hcp Re; r²SCAN; mean Fermi velocity: 5.694 10⁵ m/s
BInN2 (No. 115), (001) plane strained biaxially by +1%, remaining dimensions unchanged; GGA-PBEsol; calculated band gap: 0.75 eV
rock-salt SrTe (No. 225), +2.4% biaxial strain parallel to (111); DFT-LDA; calculated band gap: 1.37 eV; vs experiment: unstrained SrTe (Fm-3m): smallest direct gap = 3.6 eV (optical spectroscopy)
Cu2InSb (No. 187); PET-MAD-S 1.6 (machine-learned potential); volume: 18.7 Å³/atom
InNi2Sc (No. 225); SCAN; density of states within about 0.2 eV of the Fermi level: 0.582 states/eV per atom; mean Fermi velocity: 5.132 10⁵ m/s
CsO (Immm), +1.2% biaxial strain in the (001) plane; GGA-PBEsol; lowest optical phonon at the zone centre (negative if imaginary): 67.03 cm⁻¹
Au, pressure: 1.5 GPa; GGA-PBE; volume: 17.7 Å³/atom; vs experiment: Au (Fm-3m) at ambient pressure: volume = 16.96 Å³/atom (diffraction)
A15 RhV3; vdW-DF-C09; density of states within about 0.2 eV of the Fermi level: 0.795 states/eV per atom